| Formula | Symmetry | System | Functional | Remark | Result | expt. |
|---|---|---|---|---|---|---|
| Ca2RhAgN | P4/mmm | - | GGA-PBEsol | - | V/N 18.6 Å^3/atom | - |
| LaScAgGa(110) surface | #216 | t_film = 10.1 Å | HSE | - | D(E) averaged from about 0.2 eV below to about 0.2 eV above EF 0.586 states/eV per atom | - |
| BaSrAg2Te2F2 | P4mm | Y substituting for Sr, 1 in 4 | HSE | - | calculated largest spacing between adjacent energy levels near the Fermi level 1.701 eV; calculated energy of the lowest unoccupied state relative to the highest occupied state 0.000 eV | - |
| IrRhIn2(110) surface | #225 | t_film = 11.3 Å | PBEsol+DMFT | - | maximum dynamically screened moment of a d shell in the paramagnetic state 0.078 Bohr magnetons; largest unscreened (instantaneous) d-shell local moment 1.163 Bohr magnetons; quasi-particle mass in units of the bare band mass 1.067 | - |
| K2GeF6 | P-3m1 | - | SevenNet-0 (machine-learned potential) | - | V/N 15.2 Å^3/atom | volume 14.13 Å³/atom (diffraction) |
| PdNb2Se2S4 | #12 | - | HSE06+D3(BJ) | doubtful: it includes the strain energy of another functional's geometry | enthalpy of mixing ΔH_mix from the C2/m end members PdNb2S6 and PdNb2Se6 -8.628 meV per atom | - |
| Mg4La2PdAu | #38 | gold-site copper (Cu_Au), sublattice concentration 1/4 | r2SCAN+rVV10 | - | substitutional energy 1.47 eV | - |
| Ba10Bi4O3 | #139 | bismuth-site lead (Pb_Bi) (9-fold site), sublattice concentration 1/8 | r2SCAN+SOC | doubtful: it includes the strain energy of another functional's geometry | substitutional energy 0.51 eV | - |
| Zn8S5Te3 | #8 | neutral sulfur vacancy (V_S) (site 4 of 5), 32-atom supercell, elemental reference states | r²SCAN | - | energy of formation 3.83 eV | - |
| BaPd2GeAs | #139 | neutral palladium vacancy (V_Pd) (5-fold site), supercell size: 30 atoms | r2SCAN+rVV10 | - | D(E) averaged from about 0.4 eV below to about 0.4 eV above EF 0.406 states/eV per atom | - |
| KNaTeBr6(11-20) surface | #149 | t_film = 11.0 Å | HSE | - | ionization potential 6.83 eV | - |
| La2AsTe | R-3m | (11-20) surface, 11.0 Å film | r2SCAN+SOC | - | workfunction 2.70 eV | - |
| Ba2Au | #140 | - | r²SCAN | - | lattice parameter along the a axis 7.970 Å; cell parameter along the c axis 7.760 Å | - |
| L21 TiCo2Al | - | cobalt-site iridium (Ir_Co), sublattice concentration 1/16 | PET-OMat-S (machine-learned potential) | - | substitutional energy -0.72 eV | - |
| Hf2TiVMo8 | #115 | - | vdW-DF | - | D(E) averaged from about 0.4 eV below to about 0.4 eV above EF 0.780 states/eV per atom | - |
| MgInCl3 | #221 | neutral antisite magnesium on the indium sublattice (Mg_In), 40-atom supercell, elemental reference states | PET-OMat-S (machine-learned potential) | doubtful: the cell's symmetry or starting geometry may have kept it from a lower structure | energy of formation 0.83 eV | - |
| CsCuCdS2 | Cmme | - | PET-OMAD-S (machine-learned potential) | - | E_form -0.72 eV/atom | - |
| CdB2GeO6 | #148 | boron-site indium (In_B), sublattice concentration 1/8 | revTPSS | doubtful: it includes the strain energy of another functional's geometry | substitutional energy 4.56 eV | - |
| PtNiO2 | - | film, in (11-20) orientation,, ~7 Å thick, indexed on the ordered crystal's axes | HSE | not the ground state | calculated VBM–CBM gap 0.00 eV | - |
| IrPtPd2Ge4 | #6 | - | DFT-LDA | doubtful: it includes the strain energy of another functional's geometry | E_form -0.48 eV/atom | - |
| La3AuGa3Ge2 | #157 | gold-site zinc (Zn_Au), sublattice concentration 1/6 | r²SCAN | - | lattice parameter along the a axis 7.423 Å; cell parameter along the c axis 4.388 Å; ⟨d⟩ from the doped site to its 9 NNs 2.830 Å; change in cell volume per atom -0.128 % | - |
| MgCd2SSe2 | Imm2 | Bi substituting for Se, 1 in 10 | r²SCAN | - | calculated energy of the lowest unoccupied state relative to the highest occupied state 0.451 eV | - |
| ScFe2CP | #63 | scandium-site zirconium (Zr_Sc), sublattice concentration 1/6 | r²SCAN | - | substitutional energy 0.02 eV | - |
| La2Ni4AlP3 | P-4m2 | Zn substituting for Al, 1 in 4 | r²SCAN | - | substitutional energy 0.47 eV | - |
| YbIr | - | (110) film, about 12 Å thick, with Ag for the outermost Ir | HSE | - | calculated VBM–CBM gap 0.00 eV | - |
| AuAg | Pmma | (001) surface, 5.0 Å film | r2SCAN+rVV10+SOC | - | D(E) averaged from about 0.2 eV below to about 0.2 eV above EF 0.244 states/eV per atom | - |
| MgBe2Se3(010) surface | #9 | t_film = 17.3 Å | revTPSS | - | ionization potential 5.85 eV | - |
| HfCoSn | #190 | - | optB86b-vdW | - | D(E) averaged from about 0.4 eV below to about 0.4 eV above EF 0.456 states/eV per atom | - |
| RbAuZnS2 | #67 | neutral antisite zinc on the gold sublattice (Zn_Au), supercell size: 30 atoms | PBEsol+D3(BJ) | - | calculated largest spacing between adjacent energy levels near the Fermi level 1.469 eV; calculated energy of the lowest unoccupied state relative to the highest occupied state 0.000 eV | - |
| stannite copper zinc germanium sulfide | - | copper-site calcium (Ca_Cu), sublattice concentration 1/10 | r²SCAN | - | substitutional energy -1.54 eV | - |
| SrMnP | P4/nmm | Cr substituting for Mn, 1 in 8 | r2SCAN+rVV10 | - | D(E) averaged from about 0.4 eV below to about 0.4 eV above EF 0.521 states/eV per atom; electron spin polarization in an energy window around EF -29.10 %; cell spin magnetic moment 16.39 Bohr magnetons; largest on-site spin moment 2.471 Bohr magnetons | - |
| Sr5Au2Sn5 | #12 | neutral antisite strontium on the tin sublattice (Sr_Sn) (8-fold site), 36-atom supercell, elemental reference states | rev-vdW-DF2 | doubtful: a label or description may not fit the structure that was computed | energy of formation 1.07 eV | - |